Ga8As3Sb5 (space group P3m1) by r2SCAN meta-GGA -> average volume per atom 26.6 Å³ per atom
Sb2S3, sheet, -0.8% uniaxial strain along a shortest lattice vector by DFT (PBEsol) -> valence band maximum below the vacuum level 5.35 eV
cubic Cs2LiScCl6 (space group Fm-3m) by optPBE-vdW (remark: doubtful) -> directional harmonic mean hole mass ⟨1/mh*⟩⁻¹ 1.562 m_0
hexagonal GdF3 (space group P6_3/m) by WC -> net spin moment 1.75 μB per atom; vs observed: GdF3 (Pnma): saturation moment per atom 1.75 μB (powder, 2 K, VSM magnetometry)
orthorhombic ordered Ta0.75Nb0.25 (space group Cmcm) by PBEsol+DMFT -> largest long-lived d-shell local moment in the paramagnetic state 0.115 μB, maximum instantaneous local moment of a d shell 1.731 μB, quasiparticle mass renormalisation 1.028
rhombohedral ZnMn2TiO6 (space group R3), +1.5% biaxial strain in the (0001) plane, other dimensions held by DFT (PBEsol) -> directional harmonic mean hole mass ⟨1/mh*⟩⁻¹ 1.527 m_0, maximum local spin moment 3.857 μB, strain-induced change in total energy 6.073 meV/atom, average in-plane stress (σxx + σyy)/2 (tensile > 0) 6.387 GPa
rhombohedral SrVF6 (space group R-3m), spins alternating (0001) planes by HSE06 hybrid DFT -> computed electronic band gap 3.35 eV
hexagonal Mn2Ir3Ge (space group P6_3/mmc) by PET-OMat-S (machine-learned potential) (remark: not the ground state) -> B0 196 GPa
orthorhombic RePt3O6 (space group Cmmm), on the lattice of MnPt3O6 by r²SCAN+rVV10 -> mean density of states in a window of roughly ±0.2 eV centred on EF 0.488 states/eV per atom
hexagonal FeB (space group P-6m2) by PBEsol+DMFT -> largest long-lived d-shell local moment in the paramagnetic state 0.169 μB, maximum instantaneous local moment of a d shell 1.639 μB, quasiparticle mass renormalisation 1.386
tetragonal Ba6ZnAu (space group I4/mmm) by DFT (PBEsol) -> lowest zone-center optical phonon frequency (negative if imaginary) 29.81 cm^-1
CaMg2S3 (space group C2/m) by DFT (PBEsol) -> computed electronic band gap 2.95 eV
monoclinic CdGaSiN3 (space group Cc), on the lattice of ZnGaSiN3 by HSE06+BSE -> median of the optical transition energies 8.410 eV
orthorhombic K2SnAs2 (space group Ibam), -0.8% uniaxial strain along [010] by r2SCAN meta-GGA (remark: doubtful) -> conduction-band effective mass 0.19 m_0
cubic Na3SbSe4 (space group I-43m), on the lattice of Na3SbS4 by HSE06 hybrid DFT -> computed minimum direct band gap 1.610 eV
tetragonal Gd3AlO (space group P-4m2) by vdW-DF-cx+U -> mean density of states in a window of roughly ±0.4 eV centred on EF 0.514 states/eV per atom, maximum local spin moment 6.978 μB
rhombohedral Ba3Te2O9 (space group R-3m) by TASK -> computed electronic band gap 1.01 eV
Zr4PtIn2Ga (space group I4/mmm) by HSE06 hybrid DFT -> mean density of states in a window of roughly ±0.4 eV centred on EF 0.548 states/eV per atom
Ta2Si (space group I4/mcm), +1.6% uniaxial strain along [110] by vdW-DF3-opt1 -> computed electronic band gap 0.00 eV; vs observed: unstrained Ta2Si (I4/mcm): band gap 0 eV (metallic, no gap)
tetragonal Zr2MnPt9 (space group P4/mmm) by DFT (PBEsol) -> mean density of states in a window of roughly ±0.4 eV centred on EF 0.526 states/eV per atom, spin polarization near the Fermi level 21.95 %, Voigt–Reuss–Hill shear modulus 104.7 GPa, isotropic Young's modulus in the Voigt–Reuss–Hill (VRH) scheme 275.2 GPa, elastic tensor component C11 345.9 GPa, elastic tensor component C12 197.2 GPa
rhombohedral SiSb3 (space group R-3m) by MS2 -> formation energy from the elements 0.24 eV per atom
monoclinic PdAuAg2In6 (space group P2) by SCAN (remark: doubtful: it includes the strain energy of another functional's geometry) -> formation energy from the elements -0.15 eV per atom
cubic VGaF3 (space group Pm-3m), +2% biaxial strain in the (001) plane, other dimensions held by DFT (PBEsol) -> maximum local spin moment 2.256 μB, strain-induced change in total energy 6.648 meV/atom, average in-plane stress (σxx + σyy)/2 (tensile > 0) 3.743 GPa
trigonal Co3Pd2Ni3 (space group P3m1) by EAM (force field) (remark: without LO-TO splitting) -> highest Γ-point phonon frequency 298 cm^-1